DFT results

cubic CsPbBr3 [Pm-3m], -2% biaxial strain in the (111) plane by SCAN => E_strain 2.307 meV/atom, ⟨σ∥⟩ (tension positive) -0.433 GPa
KNaGeAs2 [Ima2] by HSE06@PBE => theoretical band gap 1.32 eV
orthorhombic tridymite (SiO2) [C2221] by DFT (PBE) => theoretical min. direct gap 5.636 eV [experiment: SiO2 (P42/mnm): optical gap = 8.75 eV (single crystal, 290 K, optical absorption threshold)]
Ce3Ga [Pm-3m], at the lattice parameters of Ce3Al by DFT (LDA) => net spin moment 0.00 μB per atom
β-tin Ge [I41/amd] by PET-MAD-S 1.6 (machine-learned potential) => Hill-averaged shear modulus GH 36.24 GPa, isotropic Young's modulus in the Voigt–Reuss–Hill (VRH) scheme 93.54 GPa, energy relative to the lonsdaleite phase 353.1 meV/atom, ν (Hill average) 0.290, isotropic aggregate VP 4.363 km s⁻¹, vt (polycrystal) 2.371 km s⁻¹ [experiment: Ge (Fd-3m): shear modulus = 54.8 GPa, Young's modulus = 132 GPa, Poisson's ratio = 0.28, longitudinal speed of sound = 5400 m/s, or 5.4 km/s (low frequency); Ge (cubic, Fd-3m): transverse speed of sound = 3.2 km/s]
dhcp Al [P63/mmc], at a pressure of 3 GPa by PET-OMAD-S (machine-learned potential) => lowest zone-center optical phonon frequency (negative if imaginary) 97.15 1/cm
CaCdAsI [Pmm2] by DFT (PBE) => average electron effective mass 0.23 m_e
SnSi3C2Ge2 [Pmm2] by SCAN => mean density of states in a window of roughly ±0.2 eV centred on EF 0.203 states/eV per atom
PtTe2 [P-3m1] by rev-vdW-DF2 => mean atomic volume 25.1 Å3/atom [experiment: volume = 24.43 Å³/atom (diffraction)]
PtFe [R-3m], (0001)-plane biaxial strain: -1% by MEAM (force field) (remark: not the ground state) => E_strain 3.157 meV/atom, ⟨σ∥⟩ (tension positive) -3.808 GPa
PbGe [P63mc], at a pressure of 4.5 GPa by DFT (LDA) (remark: doubtful: it includes the strain energy of another functional's geometry) => enthalpy per atom referenced to the NiAs-type polymorph 155.8 meV/atom
VTiSi [F-43m] by DFT (r2SCAN) (remark: doubtful) => heat of formation 0.24 eV/atom